Calculated properties

With G0W0 from r2SCAN, we obtain for M'-O4TaY in P2/c a minimum direct band gap E_g (G0W0 on r2SCAN) of 6.71 eV and a direct QP gap minus fundamental QP gap (G_0W_0 from r2SCAN) of 0.42 eV. Measurements on O4TaY (C2/c) find an optical gap of 5.0 eV (single crystal, absorption edge from Tauc plots of polarized transmittance).